- zinc-blende AlP (F-43m), -1.5% biaxial strain in the (111) plane: HSE06+BSE n(589 nm) with excitonic effects 3.130 [measured: unstrained AlP (zincblende, F-43m): refractive index 3 (298 K)]
- BaAl2O4 (P6322): HSE06+BSE n(589 nm) with excitonic effects 1.793 [measured: BaAl2O4 (P63): refractive index 1.683 (at 589 nm)]
- cubic ZnS, uniaxial [001] strain of -3%, laterally clamped: HSE06+BSE n(589 nm) with excitonic effects 2.631 [measured: unstrained ZnS (F-43m): refractive index 2.37 (at 589 nm)]
- B1 MgO, uniaxial strain ε = +2.25% along [111]: HSE06+BSE n(589 nm) with excitonic effects 1.855 [measured: unstrained MgO (periclase, Fm-3m): refractive index 1.73 (single crystal, visible)]
- YAlO3 (Pnma, No. 62), under 9 GPa pressure: HSE06+BSE n(589 nm) with excitonic effects 2.033 [measured: YAlO3 (Pnma) at ambient pressure: refractive index 1.95]
- Rb2CaThO4 (P2/m, No. 10), +2.4% (010) biaxial strain: HSE06+BSE n(589 nm) with excitonic effects 1.961
- Mg3ZnO4 (C2/m, No. 12), -0.8% (010) biaxial strain: HSE06+BSE n(589 nm) with excitonic effects 1.900
- Ba2TlTaO6 (Fm-3m, No. 225): HSE06+BSE n(589 nm) with excitonic effects 2.368